Calculated properties

crystal, space group, case, experimental value, functional, remark, result
PtSi, "F-43m, cubic", -, -, MACE-MPA-0 (machine-learned potential), -, G_VRH 8.20 GPa; Young's modulus E in the Hill approximation 24.04 GPa; relative total energy (Pnma phase taken as zero) 259.0 meV per atom
B11 AgTi, "P4/nmm, tetragonal", (001) plane strained biaxially by +1.5%, -, EAM (force field), -, E(ε) − E(0) 1.595 meV per atom; mean in-plane stress (negative in compression) 0.855 GPa
TaScO4, "P2/c, monoclinic", under an applied pressure of 10 GPa, -, PET-OMAD-S (machine-learned potential), -, volume 10.9 A^3/atom
AlAg, "R-3m, rhombohedral", -, -, RPBE, -, volume 17.4 A^3/atom
SnSSe, -, "nanosheet, -1.2% equibiaxial in-plane strain", -, rev-vdW-DF2, doubtful, conduction band minimum below the vacuum level 5.25 eV
cubic BaF2, Fm-3m, -, volume 19.86 Å³/atom (diffraction), r²SCAN+D3(BJ), -, volume 19.7 A^3/atom
TiPBr, "P-6m2, hexagonal", (0001) plane strained biaxially by +1.5%, -, r²SCAN+rVV10, -, volume 23.7 A^3/atom
CoPtNi, "P3m1, trigonal", -, -, DFT (PBEsol), not the ground state; doubtful, formation energy per atom 0.03 eV atom⁻¹
MgAu3, "Pm-3m, cubic", -, MgAu3 (Cmcm): volume 16.92 Å³/atom (diffraction), PET-OMAD-S (machine-learned potential), -, volume 16.8 A^3/atom
Al, Im-3m, -, -, DFT (LDA), doubtful: the cell is unstable against strain in DFT, elastic modulus C11 50.12 GPa; elastic modulus C12 85.39 GPa; elastic modulus C44 43.46 GPa
HgPb4Se5, "I4/mmm, tetragonal", -, -, LAK, doubtful, mean density of states in a window of roughly ±0.2 eV centred on E_F 0.032 states/eV per atom
Cu2ScAlO4, C2/m, -, -, DFT (r2SCAN), -, formation energy per atom -2.42 eV atom⁻¹
CoV4Zr6Hf3, "P6_3/mmc, hexagonal", -, -, DFT (PBE), -, volume 19.3 A^3/atom
Tl3AsS3, R3m, +6.75% shear strain between [0001] and [11-20], -, PET-OMAD-S (machine-learned potential), -, E(ε) − E(0) 2.590 meV per atom; shear stress 0.427 GPa
Li2GeTeO6, R3, -1% biaxial strain in the (11-20) plane, -, DFT (PBE), doubtful, reciprocal of the direction-averaged inverse hole effective mass 2.013 mₑ; E(ε) − E(0) 2.265 meV per atom
CuCl, -, nanosheet, -, hybrid DFT (HSE06), -, calculated direct band gap 3.312 eV